Calculated properties

Formula & Symmetry & Case & Method & Remark & Result & experiment \\
\hline
ScTaRu$_2$ & #225 & - & PBEsol & - & density ρ 11.44 g/cm³; formation energy ΔE$_{cp}$ relative to the most competing phases -55 meV per atom; D(E$_F$) 0.11 per eV per atom & - \\
Cu2GaBS4 & I-4 & gap: HSE06, wavelength: 589, thickness: 500 & r²SCAN & - & calculated Kane energy at the minimum direct band gap 1.61 eV & - \\
Y$_3$Mg$_2$CrS$_8$ & #166 & - & HSE06 & - & calculated minimum direct energy gap 2.47 eV & - \\
YRh2Zn3 & P6/mmm & - & r2SCAN, for the best-conducting or the mean polarisation & above a zero of ε1 at 6.15 eV that is too damped to count & lowest plasmon energy (best-conducting or mean polarization) 12.31 eV & - \\
Os & P63/mmc & - & r²SCAN & - & TD-DFT optical penetration depth δ$_p$ at λ = 30.4 nm 22.1 nm; TD-DFT optical penetration depth δ$_p$ at λ = 58.4 nm 3.4 nm; TDDFT reflectance at 30.4 nm 1.68 %; TDDFT reflectance at 58.4 nm 43.9 % & - \\
MgBe$_2$Se$_3$ & #36 & - & r²SCAN & - & cell volume per atom 20 Å^3/atom & - \\
IrBi3 & Pnma & - & r2SCAN+D4 & - & net spin moment 0.0 μB per atom & - \\
LiRhBi$_2$ & #164 & - & the Boltzmann equation for a metal (on r2SCAN's electron-phonon coupling, with PBEsol's spin-orbit correction) & - & electronic mean free path ℓ at room temperature from r²SCAN, with any spin–orbit coupling correction included 5.2 nm; intrinsic (phonon-limited) resistivity ρ$_e$-ph at room temperature (r²SCAN plus SOC correction, if any) 30.61 μΩ cm; r2SCAN resistivity of a square wire of width 8 nm at room temperature, including any spin-orbit correction 38.0 μΩ cm; τ$_{Drude}$(300 K) 6.7 fs; ρ$_{max}$/ρ$_{min}$ over directions (r2SCAN, SOC-corrected where applicable) 2.25; phonon-limited resistivity at room temperature along the most conductive direction (r2SCAN, with any spin-orbit correction) 24.94 μΩ cm & - \\
ScHfRh$_2$ & #225 & - & r²SCAN & - & degree of current spin polarization (negative when minority-spin dominated) 0.00 %; minimum plasma energy ħω_p over all directions 5.86 eV; highest Drude plasma frequency along any direction 5.86 eV; resistivity–mean free path product 8.3 10⁻¹⁶ Ω m²; best-axis ρλ product 8.3 10⁻¹⁶ Ω m²; product of bulk resistivity and mean free path along the least favourable axis 8.3 10⁻¹⁶ Ω m² & - \\
LiGe$_2$N$_3$ & #36 & - & a photodiode's simulation (drift-diffusion, with HSE06's gap and AMSET on r2SCAN's bands) & - & bandwidth × quantum efficiency 0.00 GHz; QE at 355 nm 0.00 % & - \\
CdS & #186 & - & an optimally tuned hybrid (PBE-based, with a spin-orbit correction) & - & calculated band gap indirectness (E$_{dir}$ − E$_g$) from the optimally tuned hybrid 0.00 eV & - \\
Al$_5$Se$_8$ & #216 & gap: HSE06, wavelength: 193, period: 100, width: 30, height: 150 & Meep, on PBEsol & - & WGP extinction ratio at 193 nm 27.1 dB; wire-grid transmission for the passed polarisation at 193 nm 31 % & - \\
grattarolaite (Fe3O3(PO4)) & R3m & - & Boltzmann equation in r2SCAN+U & - & off-diagonal share of the phonon thermal conductivity at room temperature in an r2SCAN+U BTE calculation 9.23 %; mean relative phonon linewidth at room temperature (r2SCAN+U) 3.0 % & - \\
(010)-oriented Mn$_2$FeGa$_3$ surface & #64 & - & r²SCAN & - & surface energy γ 1.4 J m⁻² & - \\
ZnAlPS & R3m & - & the Wannier-Mott model (on r2SCAN's masses and permittivity) & by the Wannier-Mott model & calculated exciton binding energy included in the optical gap 0.05 eV & - \\
Y2NiAu & Amm2 & - & r²SCAN & - & elastic shear modulus 27 GPa; Young's modulus 72 GPa & - \\
KNiGaF6 & P312 & - & r2SCAN+U & the magnetic order is undecided & max. atomic moment 1.75 μ_B; spontaneous magnetization 0.17 T; energy change from FM to the most stable non-FM ordering 0.0 meV per magnetic atom & - \\
Ba$_2$Ta$_2$O$_7$ & #63 & - & HSE06 & - & cell volume per atom 15 Å^3/atom & - \\
Ir$_3$Ge$_7$ & #229 & - & r2SCAN, quasi-harmonic to first order & - & r2SCAN-calculated average linear thermal expansivity at room temperature 9.4 ×10⁻⁶ K⁻¹; r2SCAN average linear TEC in the range 300–1000 K 10.0 ×10⁻⁶ K⁻¹; mode-averaged Grüneisen parameter at room temperature calculated with the r²SCAN functional 1.89; (∂P/∂T)_V at room temperature (r2SCAN) 4.47 MPa/K & - \\
stannite Cu$_2$CdSiTe$_4$ & - & - & Boltzmann equation in r2SCAN & - & ratio of maximum to minimum directional lattice thermal conductivity at room temperature from the Boltzmann transport equation with the r2SCAN functional 1.29; smallest eigenvalue of the κ$_L$ tensor at room temperature (r2SCAN-BTE) 4.11 W/(m K); average frequency-normalised phonon linewidth at room temperature (Boltzmann transport, r2SCAN) 1.48 %; average κ$_L$ (r2SCAN, 300 K) 4.9 W/(m K) & - \\
Tl$_3$GeTe$_3$ & #2 & - & r²SCAN & - & E$_f$ -0.3 eV/atom & - \\
InSbSe$_3$ & #11 & - & r2SCAN+rVV10 & - & bulk modulus B$_0$ 37 GPa & - \\
Zn$_2$OS & #122 & - & phonons at Γ and the response to a field (r2SCAN) & - & static dielectric constant ε$_s$ (AMSET input) 9.6; effective phonon energy for polar optical scattering 55 meV & - \\
Ho$_3$SnTe$_2$ & #71 & - & r²SCAN & - & width of the photon-energy interval showing hyperbolic behaviour 0.00 eV; metric chroma (C*) 1; lightness L* 67; a* value 0.00; yellowness (b*) 1; smallest principal plasma frequency ħω_p 3.77 eV & - \\
La$_3$AgSiS$_7$ & #173 & - & r²SCAN & - & calculated minimum direct energy gap 2.39 eV & - \\
AgCuZnGeTe4 & I-4 & (213) surface & r2SCAN+rVV10 & - & surface energy γ 0.5 J m⁻² & - \\
Ag$_2$InAlSe$_2$S$_2$ & #5 & - & r²SCAN & - & cell volume per atom 24 Å^3/atom & - \\
LuIr$_7$ & #225 & - & r²SCAN & - & middle principal plasma frequency normalised by the highest 1; solar absorptance of a flat surface 24 %; visible light transmission (VLT) at 10 nm film thickness 13 %; plasmonic FOM (−Re ε/Im ε) at 633 nm 0.56; reflectance at 633 nm 72 %; reflectance contrast between polarisations at 633 nm 0 points & - \\
Rh$_6$Zn$_5$Ga & #65 & - & r²SCAN & - & density ρ 10.54 g/cm³; formation energy ΔE$_{cp}$ relative to the most competing phases -2 meV per atom; cohesive energy per atom 4.09 eV/atom; D(E$_F$) 0.38 per eV per atom & - \\
chalcopyrite LiGaTe$_2$ & - & - & HSE06 & - & calculated band gap 2.5 eV & band gap = 2.41 eV \\
HfTaAlC & #186 & - & r²SCAN & - & net spin moment 0.0 μB per atom & - \\
NiHfBr$_6$ & #146 & temperature: 300 & Boltzmann equation in the hybrid HSE06+D3 & - & HSE06 average phonon linewidth-to-frequency ratio at room temperature 2.7 %; relative weight of the Wigner coherence term in κ$_{lat}$ at room temperature (BTE with the HSE06 hybrid functional) 6.42 % & - \\